Calculated properties

1. GaNbO4 in Pnc2: GGA-PBEsol volume 11 Å³ per atom [experiment: GaNbO4 (C2): volume 12.59 Å³/atom (diffraction)]